Computed values

In experiments on Sn (Fd-3m), the volume is 34.19 Å³/atom (diffraction).
Task: estimate the DFT-PBE result for diamond cubic Sn.
Answer: volume 37.3 Å³/atom

Task: estimate the DFT-PBE result for Hg₄TeSe₃ (P4̄3m).
Answer: volume 32.3 Å³/atom

Task: estimate the DFT-PBEsol result for K₃RbBr₄ (Pm3̄m).
Answer: volume 36.6 Å³/atom

Q: What does DFT-PBEsol give for ZnAlLi₂ (F4̄3m) (1 + 1 superlattice)?
A: The volume is 14.5 Å³/atom.